crystal & symmetry & case & method & remark & result & measured \\
\hline
K2TaBr6 & Fm-3m, #225 & - & r2SCAN & - & volume 32.0 Å³/atom & - \\
TiTaNb & P3m1, #156 & - & PBEsol+DMFT & - & largest lasting moment of a d shell in the paramagnet 0.183 μB; largest instantaneous moment of a d shell 1.744 μB; mass enhancement of the quasiparticles 1.114 & - \\
In5AlNAs5 & Cm, #8 & - & r2SCAN & - & volume 24.9 Å³/atom & - \\
Ag3CrF7 & Cm, #8 & - & PBEsol+DMFT & - & largest lasting moment of a d shell in the paramagnet 2.892 μB; largest instantaneous moment of a d shell 3.007 μB & - \\
MgPbSSe & R3m, #160 & uniaxial strain ε = +2.4% along [0001] & PBEsol & - & lattice constant a 3.953 Å; lattice constant c 20.47 Å; density 6.159 g/cm³; mean distance to the nearest neighbour 2.766 Å; shortest distance from Pb to its first shell of neighbours 3.000 Å; longest distance from Pb to its first shell of neighbours 3.003 Å & - \\
PdPt3In4 & Im-3m, #229 & ε = +1.5% along [110], all other strain components zero & CHGNet 0.3.0 (machine-learned potential) & - & energy relative to the unstrained cell 1.777 meV/atom; uniaxial stress, positive in tension 1.945 GPa & - \\
Sn5C4O & Immm, #71 & -3% (001) biaxial strain & MACE-MPA-0 (machine-learned potential) & - & energy relative to the unstrained cell 25.25 meV/atom; mean in-plane stress, positive in tension -10.10 GPa & - \\
PdSnS & Pca21, #29 & - & WC & - & computed band gap 0.00 eV & - \\
lead tetrafluoride (PbF4) & C2/c, #15 & - & r2SCAN & doubtful: it includes the strain energy of another functional's geometry & energy of formation -2.05 eV/atom & PbF4 (I4/mmm): formation enthalpy = -222.3 kcal/mol (single crystal, 298 K) \\
RhGa & P213 & +1% biaxial strain in the (001) plane & optPBE-vdW & - & volume 14.7 Å³/atom & unstrained RhGa (Pm-3m): volume = 13.55 Å³/atom (diffraction) \\
C8H8O2Te2 & P-1 & at 6 GPa & r²SCAN+D3(BJ) & - & lattice constant a 3.397 Å; lattice constant b 5.470 Å; lattice constant c 9.951 Å; density 3.570 g/cm³; mean distance to the nearest neighbour 1.243 Å; shortest distance from O to its first shell of neighbours 1.257 Å & - \\
zinc sulfide (ZnS) & Cmcm, #63 & - & HSE06 & - & computed band gap 1.26 eV & ZnS (β, F-43m): band gap = 3.66 eV \\